Calculated properties

WC-type MoC, under 9 GPa pressure | GGA-PBE | ρλ figure of merit for basal-plane transport: 15.27 10⁻¹⁶ Ω m² | c-axis resistivity–mean free path product: 18.58 10⁻¹⁶ Ω m²
ZrTiO4 (Cmmm), +2.4% biaxial strain in the (001) plane | LDA | atomic volume: 11.7 Å^3/atom
Mn2PtNi5 (No. 47), fixed Mn2CoNi5 cell | GGA-PBEsol | mean distance to the closest neighbouring atom: 2.423 angstrom | average distance from the Pt site to its 12 nearest neighbors: 2.507 angstrom
Nb4CN3 (No. 65), shear strain of +1.12% between the [001] and [010] directions | AM05 | electronic DOS in a window of about ±0.2 eV centered on the Fermi energy: 0.400 states/eV per atom
Mg3CdN (No. 221) | GGA-PBE | formation energy from the elements: -0.34 eV atom⁻¹
BaS (No. 194), under uniaxial strain of +1.6% in the [1-100] direction | PBE+D3 | atomic volume: 33.2 Å^3/atom; vs experiment: unstrained BaS (Fm-3m): volume = 32.58 Å³/atom (diffraction)
L12 Pt3In, +0.8% biaxial strain parallel to (111) | revPBE (remark: doubtful: it includes the strain energy of another functional's geometry) | E_strain: -7.887 meV/atom
AlB3N4 (Pmm2), at 4.5 GPa | PBE+D3(BJ) | atomic volume: 9.0 Å^3/atom
HfMo2N3 (No. 8) | PET-MAD-S 1.6 (machine-learned potential) | Hill-averaged shear modulus GH: 151.1 GPa | aggregate Young's modulus Y (VRH): 381.8 GPa | energy relative to the C2/m ordering with 33% unlike pairs: -18.52 meV/atom | isotropic Poisson ratio (VRH): 0.264 | aggregate compressional wave velocity VP: 6.648 km/s | aggregate shear-wave velocity VS: 3.768 km/s
TiS2 (No. 164) | PW91 | theoretical VBM–CBM gap: 0.00 eV; vs experiment: band gap = 0.17 eV (1T)
scheelite CaWO4 | PET-OMat-S (machine-learned potential) | atomic volume: 13.6 Å^3/atom; vs experiment: volume = 13.02 Å³/atom (298 K, diffraction)
C15 SrPt2 | GGA-PBEsol | density: 13.60 g cm⁻³ | mean distance to the closest neighbouring atom: 2.900 angstrom | unit-cell parameter a: 7.757 angstrom | average distance from the Pt site to its 6 nearest neighbors: 2.743 angstrom; vs experiment: density = 13.65 g/cm³ (Cu2Mg type (C15)), a = 7.742 Å (Cu2Mg type (C15), X-ray diffraction)